First-principles data

We ran r2SCAN on CsBaTa2S6 (space group C2) and found that its mean atomic volume is 25.5 Å³/atom. We ran r2SCAN on K$_{7}$Sr$_{2}$Ni (space group C2/m) and found that its mean atomic volume is 63.3 Å³/atom. We ran r2SCAN on Rb$_{3}$CuZrS$_{4}$ (space group P2$_{1}$) and found that its mean atomic volume is 30.8 Å³/atom. We ran r2SCAN on CsTlPdF$_{6}$ (space group F$\bar{4}$3m) and found that its mean atomic volume is 18.3 Å³/atom. When Ag$_{2}$Sn$_{2}$Te$_{3}$ (space group R$\bar{3}$m) is calculated with r²SCAN+rVV10, the mean atomic volume is 28.4 Å³/atom. When Cs3Zr2Cl9 (space group R-3m) is calculated with r²SCAN+rVV10, the mean atomic volume is 29.8 Å³/atom. When VP2O7 (space group P21/c) is calculated with r²SCAN+U, the mean atomic volume is 10.6 Å³/atom. Measurements on VP2O7 (P21) find a volume of 12.38 Å³/atom (diffraction). When AuCl (space group Cmme) is calculated with r²SCAN+rVV10, the mean atomic volume is 24.4 Å³/atom.